{"compound": "triclinic Cr4Ti5GeO18", "space_group": "P1", "method": "HSEsol", "calculated energy gap [eV]": 3.1}
{"compound": "chalcopyrite AgFeSe2", "space_group": "I-42d", "method": "r2SCAN meta-GGA", "calculated energy gap [eV]": 0.7, "experimental value": "band gap = 0.23 eV (chalcopyrite)"}
{"compound": "trigonal ordered WBSe2.75S0.25", "space_group": "P-3m1", "method": "r2SCAN+rVV10", "calculated energy gap [eV]": 1.3}
{"compound": "Nb5TcNi2B6", "space_group": "Cm", "method": "DFT (PBEsol)", "calculated energy gap [eV]": 0.0}
{"compound": "rhombohedral ordered Ga0.5Al0.5As0.5P0.5", "space_group": "R3m", "method": "HSE06 hybrid DFT", "calculated energy gap [eV]": 2.1}
{"compound": "tetragonal CaSiN2", "space_group": "I-42d", "method": "DD-r2SCANH", "calculated energy gap [eV]": 6.2, "experimental value": "CaSiN2 (orthorhombic, Pbca): optical gap = 4.16 eV (approximate value, diffuse reflection spectrum)"}
{"compound": "Ni2In-type Cs2Pt", "method": "G0W0 with spin-orbit coupling", "calculated energy gap [eV]": 1.2}
{"compound": "VIrSi", "space_group": "F-43m", "method": "r2SCAN meta-GGA", "calculated energy gap [eV]": 0.5}
{"compound": "hexagonal KReN2", "space_group": "P63/mmc", "method": "r2SCAN meta-GGA", "calculated energy gap [eV]": 0.0}
{"compound": "orthorhombic Na2AuAs", "space_group": "Cmcm", "method": "r2SCAN+rVV10", "calculated energy gap [eV]": 0.5}
{"compound": "rhombohedral Ag2Sc3AsTe4", "space_group": "R-3m", "method": "HSE06 hybrid DFT", "calculated energy gap [eV]": 0.0}
{"compound": "monoclinic Si5C2N4", "space_group": "Cm", "method": "HSE06 hybrid DFT", "calculated energy gap [eV]": 3.9}
{"compound": "orthorhombic BaCu2SnSe4", "space_group": "Ama2", "method": "HSE06 hybrid DFT", "calculated energy gap [eV]": 1.6, "experimental value": "band gap = 1.72 eV (powder)"}
{"compound": "NaAlTe2", "space_group": "I4/mcm", "method": "GW (G0W0@r2SCAN)", "calculated energy gap [eV]": 2.6}
{"compound": "trigonal LaAlN2", "space_group": "P31", "method": "HSE06 hybrid DFT", "calculated energy gap [eV]": 3.1}
{"compound": "trigonal LiGaSi7P2", "space_group": "P3m1", "method": "HSE06 hybrid DFT", "calculated energy gap [eV]": 0.1}
{"compound": "tetragonal YPt2CdBi2", "space_group": "I-42d", "method": "r2SCAN+rVV10", "calculated energy gap [eV]": 0.0}
{"compound": "cubic Mg6SnS8", "space_group": "Fm-3m", "method": "HSE06 hybrid DFT", "calculated energy gap [eV]": 2.5}
{"compound": "orthorhombic MgBeSiO4", "space_group": "Pnma", "system": "spin-unpolarized", "method": "r2SCAN meta-GGA", "calculated energy gap [eV]": 5.5}
{"compound": "tetragonal WO3", "space_group": "P4/nmm", "method": "HSE06 hybrid DFT", "calculated energy gap [eV]": 1.7, "experimental value": "WO3 (P21/c): band gap = 2.7 eV"}
{"compound": "orthorhombic CsNaY3(O2)F9", "space_group": "Amm2", "method": "HSE06 hybrid DFT", "calculated energy gap [eV]": 5.5}
{"compound": "triclinic Sn(C2H6)(HF)2F2·2H2O", "space_group": "P1", "method": "HSE06 hybrid DFT", "calculated energy gap [eV]": 6.0}
{"compound": "Nb12SnGe3", "space_group": "Fm-3", "method": "DFT-LDA", "calculated energy gap [eV]": 0.0}
{"compound": "orthorhombic Th2S3", "space_group": "Pnma", "method": "HSE06 hybrid DFT", "calculated energy gap [eV]": 0.0}
{"compound": "LiZn2Sb", "space_group": "Fm-3m", "method": "r2SCAN meta-GGA", "calculated energy gap [eV]": 0.0}
{"compound": "orthorhombic SrSc2S4", "space_group": "Pnma", "method": "HSE06 hybrid DFT", "calculated energy gap [eV]": 2.3}
{"compound": "orthorhombic RbKHgGe", "space_group": "Ama2", "method": "HSE06 hybrid DFT", "calculated energy gap [eV]": 0.5}
{"compound": "Cu3Sn2Si3P6", "space_group": "I-43m", "method": "HSE06 hybrid DFT", "calculated energy gap [eV]": 0.6}
{"compound": "Nd2Ti2O7", "space_group": "P21", "method": "HSE06 hybrid DFT", "remark": "4f levels left out", "calculated energy gap [eV]": 4.5}
{"compound": "CsBa2I5", "space_group": "Cmcm", "method": "HSE06 hybrid DFT", "calculated energy gap [eV]": 4.9}
{"compound": "LiScSi", "space_group": "Pnma", "method": "r2SCAN meta-GGA", "calculated energy gap [eV]": 0.0}
{"compound": "hexagonal HfCl2", "space_group": "P63/mmc", "method": "HSE06+D3", "calculated energy gap [eV]": 1.3}